First-principles data

compound  symmetry  expt.  theory  calculated band gap [eV]
BiHfO6Sb  P312  -  r2SCANh  3.71
F6KRb2Tl  Fm-3m  -  r2SCAN0  7.06
K2Se5Tl8  C2  -  HSE06  0.45
C6N6Ni2Os  P-31m  -  GGA-PBEsol  0.77
ordered TlBr0.5Cl0.5  Fm-3m  -  an optimally tuned hybrid with spin-orbit coupling  2.49
AgBa2O6Re  R-3  -  HSE06  2.64
PbBiO2I (lead bismuth oxyiodide)  Cmcm  PbBiO2I (tetragonal, I4/mmm): band gap = 1.92 eV (powder, UV-Vis diffuse reflectance)  HSE06 with spin-orbit coupling  2.51
Cs2S3Si  C2/m  -  r2SCAN+rVV10  3.39
C2Ta3  P6_3/mmc  -  r²SCAN  0.00
ZrNF (zirconium nitride fluoride)  Pmmn  -  rev-vdW-DF2  1.99
Al2SiTi  I4/mmm  -  r²SCAN  0.00
GeHg2Te4  I-4  band gap = 0.4 eV (polycrystal, Goldsmid-Sharp estimate from the measured Seebeck maximum)  HSE06  0.79